Simulation summary

rhombohedral RbKSrCr₂O₈ in R3m, no. 160 (+3% biaxial strain in the (0001) plane) was studied in DFT-HSE06, where its electron effective mass equals 2.69 m_0.

Within HISS, trigonal SnVS₄ in P3̄m1, no. 164 is found to have a net spin moment of 0.17 Bohr magnetons per atom.

orthorhombic FeBi₃O₇ in C222₁, no. 20 was studied in rMS-RPBEl (remark: not the ground state), where its volume per atom equals 14.0 Å³/atom.

Within HSE06+D3, triclinic CH₃F₂NOS in P1̄, no. 2 (-2% biaxial strain in the (100) plane) is found to have a maximum first-shell bond length around nitrogen of 1.455 Å and a strain perpendicular to the (100) plane of 1.466 %.

monoclinic RbAuCl₄ in C2/c, no. 15 was studied in SCAN (remark: doubtful: it includes the strain energy of another functional's geometry), where its ΔHf equals -1.16 eV/atom. Measurements on RbAuCl4 (C2/c) find a formation enthalpy of -614 kJ/mol (isoperibol solution calorimetry).

Within PBEsol+SOC, cubic Ru₁₁Si₅ in Pm3̄m, no. 221 is found to have a density of states N(E) averaged over approximately EF ± 0.4 eV of 0.887 states/eV per atom, a maximum spin magnetic moment on a single atom of 0.695 μB and a magnitude of the largest atomic orbital magnetic moment of 0.033 μB.

Within BEEF-vdW, Tl2Ni3Se4 in Fmmm (remark: without LO-TO splitting) is found to have a maximum zone-center phonon frequency (no LO-TO splitting) of 278 cm⁻¹.

BeCdO2 in I-42d was studied in PBEsol+U, where its volume per atom equals 10.4 Å³/atom.

LaCuO2 in P63/mmc was studied in DFT-PBEsol, where its ΔHf equals -2.36 eV/atom.

trigonal PdNi₄Cu₄In₃ in P3m1, no. 156 (at 6 GPa) was studied in r²SCAN-L, where its density of states N(E) averaged over approximately EF ± 0.4 eV equals 0.508 states/eV per atom.

Within DFT-r2SCAN, beta-cristobalite SiO2 in I-42d (-1.2% biaxial strain in the (100) plane) is found to have an electron effective mass of 0.54 m_0. Measurements on SiO2 (amorphous) find an electron mass of 0.5 m_e (film, tunnelling effective mass, thermally grown thin oxide, Fowler-Nordheim tunnelling).

Within DFT-PBEsol, monoclinic SbIn₃O₆ in P2₁/m, no. 11 (remark: doubtful: it relaxed to a cell whose proportions differ from the given one's by over 8%) is found to have a volume per atom of 12.8 Å³/atom.